{"formula": "FeB-type hafnium monosilicide", "xc": "SCAN", "formation energy per atom [eV/atom]": -0.80, "experiment": "formation enthalpy -34 kcal/mol (298 K, listed as formation energy)"}
{"formula": "hcp terbium metal", "sg": "P6_3/mmc, No. 194", "xc": "revPBE+D3", "K0 [GPa]": 40, "experiment": "bulk modulus 38.7 GPa (α, close-packed hexagonal, 300 K)"}
{"formula": "powellite (calcium molybdate)", "xc": "BLYP", "remark": "the highest polar mode's", "zone-center TO phonon frequency [1/cm]": 760}
{"formula": "cadmium ferrite (CdFe2O4)", "case": "using the r2SCAN+U-optimized structure", "xc": "PBE0", "calculated direct band gap [eV]": 4.21, "experiment": "CdFe2O4 (alloy, Fd-3m): smallest direct gap 2.1 eV (film, 130 nm, optical absorption)"}
{"formula": "Zr5Pb3", "sg": "P63/mcm", "xc": "LAK", "a-axis lattice constant [Å]": 8.755, "c-axis lattice parameter [Å]": 5.963, "experiment": "a = 8.53 Å (Mn5Si3 type)"}
{"formula": "zinc-blende AlP", "sg": "F-43m", "xc": "RPBE", "highest zone-centre mode frequency (LO/TO splitting included) [1/cm]": 477, "longitudinal optical phonon frequency at the Γ point [1/cm]": 477, "experiment": "zone-centre LO phonon 15.03 THz"}
{"formula": "Ni2HfGa", "sg": "Fm-3m", "xc": "LDA", "volume [Å3/atom]": 13.1, "experiment": "volume 13.81 Å³/atom (diffraction)"}
{"formula": "γ'-MoC", "sg": "P63/mmc", "xc": "LAK", "a-axis lattice constant [Å]": 3.045, "c-axis lattice parameter [Å]": 10.632, "experiment": "a = 2.932, c = 10.97 Å (γ', TiAs type, 298 K)"}
{"formula": "half-Heusler MnIrSn", "xc": "PBE0", "formation energy per atom [eV/atom]": -0.36}
{"formula": "A15 vanadium-gallium", "xc": "revPBE+D3", "magnetic moment [Bohr magnetons per atom]": 0.13}
{"formula": "chalcopyrite copper gallium selenide", "xc": "r²SCAN+rVV10", "a-axis lattice constant [Å]": 5.583, "c-axis lattice parameter [Å]": 11.045, "experiment": "a = 5.614, c = 11.022 Å (chalcopyrite, X-ray diffraction)"}
{"formula": "BGSe (BaGa4Se7)", "sg": "Pc, No. 7", "xc": "PBEsol", "calculated bandgap [eV]": 1.58, "experiment": "band gap 2.64 eV"}